Computed values

CdS (cadmium sulphide) [P63mc] was studied in Stillinger-Weber (force field), where its V/N equals 24.8 A^3/atom. Experimentally, CdS (F-43m) has a volume of 24.81 Å³/atom (diffraction). Within GGA-PBEsol, Na2Zn2O3 [P21/c] ((100)-plane biaxial strain: -2.4%) is found to have a direction-averaged hole mass m_h (harmonic mean) of 0.667 mₑ, an energy relative to the unstrained structure of 6.384 meV per atom and an average in-plane stress (tensile positive) of -2.839 GPa. Within GGA-PBEsol, WIr3O8 [C2/m] ((100)-plane biaxial strain: -0.75%) is found to have a DOS near E_F (about ±0.4 eV) of 0.413 states/eV per atom. ordered Zr0.5Ti0.5Ta2Si6 [P2] (in the unit cell of ZrTiV4Si12) was studied in RPBE, where its DOS near E_F (about ±0.4 eV) equals 0.234 states/eV per atom.